Q: What does HSE06+D3(BJ) give for HfTiPt2S8 (space group P2/m)?
A: The calculated minimum direct energy gap is 1.317 eV.

Q: What does optB88-vdW give for La8Bi2Te4SeS (space group C2/m)?
A: The density of states within about 0.4 eV of the Fermi energy is 0.480 states/eV per atom.

Q: What does r2SCAN+D3(BJ) give for C18H10Cl2N2O4 (space group P21/c) (at 6 GPa)?
A: The volume is 8 Å³/atom.
As measured, C18H10Cl2N2O4 (P21/c) at ambient pressure has a volume of 10.73 Å³/atom (300 K, diffraction).

Task: estimate the DFT (r2SCAN) result for IrCo3 (space group Imm2) (+1.6% (001) biaxial strain).
Answer: density of states within about 0.2 eV of the Fermi energy 0.865 states/eV per atom, average vF 3.309 10⁵ m/s, spin polarisation of the electronic states near the Fermi level -42.66 % and largest single-site spin moment (m_max) 1.906 μB

Task: estimate the GAM result for YAgSeTe (space group R-3m).
Answer: CBM effective mass 0.61 m₀

Task: estimate the DFT (PBEsol) result for Ba2ZrS2Te2 (space group I4/mmm).
Answer: single-crystal elastic constant C44 11.80 GPa, VRH Poisson's ratio 0.293, polycrystalline longitudinal sound velocity 3.911 km s⁻¹, transverse elastic wave velocity in the polycrystal 2.115 km s⁻¹ and Debye temperature ΘD from the average sound velocity 225.2 K

Q: What does MVS give for CaPuO4 (space group R-3m)?
A: The largest single-site spin moment (m_max) is 2.504 μB.

Q: What does DFT (PBEsol) give for Ta2SiGe3 (space group C2)?
A: The calculated bandgap energy is 0.0 eV.
Experimentally, TaGe1.5Si0.5 (alloy) has a band gap of 0 eV (metallic, no gap).

Task: estimate the EAM (force field) result for hcp Fe (space group P63/mmc) (+1% uniaxial strain along [1-100]).
Answer: total energy per atom referenced to zero strain 0.145 meV atom⁻¹ and stress along the uniaxial loading direction (positive for tension) 0.419 GPa

Task: estimate the DFT (PBEsol) result for PtCuSn6 (space group R-3) (on the lattice of PtAgSn6).
Answer: average nearest-neighbor distance 2.688 Å and ⟨d⟩ from the Cu site to its 6 NNs 2.687 Å

Q: What does MACE-MPA-0 (machine-learned potential) give for MnFeGe (space group Pmmn) ((001) biaxial strain, ε∥ = +2.4%, ε⊥ = 0)?
A: The total energy per atom referenced to zero strain is 13.90 meV atom⁻¹ and the average in-plane stress (tensile positive) is 6.541 GPa.

Task: estimate the HSE06+D3(BJ) result for GeI3F (space group Pnma) (at a pressure of 4.5 GPa).
Answer: CBM effective mass 0.59 m₀

Task: estimate the DFT (r2SCAN) result for Sr3NiAs2O9 (space group P-3m1).
Answer: volume 11 Å³/atom

Task: estimate the optPBE-vdW result for LaRuAuGa2 (space group P4/nmm).
Answer: formation energy per atom -0.5 eV/atom

Q: What does HLE17 give for RbAgRuCl6 (space group P312)?
A: The magnetic moment per atom is 0.2 μB/atom.

Task: estimate the hybrid DFT (HSE06) result for Fe7Ni3 (space group C2/m) (+1% strain applied along the [001] axis).
Answer: magnetic moment per atom 2.3 μB/atom
In the lab, unstrained Fe0.7Ni0.3 (alloy, fcc, Fm-3m) shows a saturation moment per atom of 1.16 μB (powder, 5 K, 5 μm single-crystal particles, magnetization curve extrapolation).

Q: What does MACE-MPA-0 (machine-learned potential) give for magnetite (iron(II,III) oxide)?
A: The volume is 11 Å³/atom.
When it is measured, the volume is 10.56 Å³/atom (diffraction).

Q: What does DFT (r2SCAN) give for KTi2F7 (space group Cmmm)?
A: The unit-cell edge length a is 6.411 Å, the b lattice parameter is 10.23 Å, the length of lattice vector c is 3.981 Å, the ρ is 3.406 g/cm3 and the average nearest-neighbor distance is 2.086 Å.

Task: estimate the DFT (PBEsol) result for BiTlF6 (space group R-3) (remark: doubtful: it relaxed to a cell whose proportions differ from the given one's by over 8%).
Answer: formation energy per atom -2.1 eV/atom

Q: What does DFT (PBEsol) give for TiMoCo3Pt3 (space group P-4m2) ((001) biaxial strain, ε∥ = -2.25%, ε⊥ = 0) (remark: doubtful)?
A: The total energy per atom referenced to zero strain is 26.00 meV atom⁻¹.

Q: What does DFT (r2SCAN) give for Ba2SrAlO (space group P4/mmm)?
A: The single-crystal elastic constant C33 is 64.55 GPa, the single-crystal elastic constant C44 is 26.03 GPa, the VRH Poisson's ratio is 0.252, the polycrystalline longitudinal sound velocity is 3.890 km s⁻¹, the transverse elastic wave velocity in the polycrystal is 2.239 km s⁻¹ and the Debye temperature ΘD from the average sound velocity is 235.5 K.

Task: estimate the DFT-LDA result for RhCo4 (space group I4/m).
Answer: magnetic moment per atom 1.5 μB/atom

Task: estimate the hybrid DFT (HSE06) result for HgCoC4N4Se4 (space group I-4) (+1.6% biaxial strain in the (001) plane).
Answer: calculated bandgap energy 3.2 eV

Q: What does hybrid DFT (HSE06) give for strontium orthoplumbate (space group P2_1/c) (remark: doubtful: two programs disagree under PBEsol)?
A: The unit-cell edge length a is 6.222 Å, the b lattice parameter is 7.572 Å, the length of lattice vector c is 11.18 Å and the lattice angle β of the conventional cell is 114.2 °.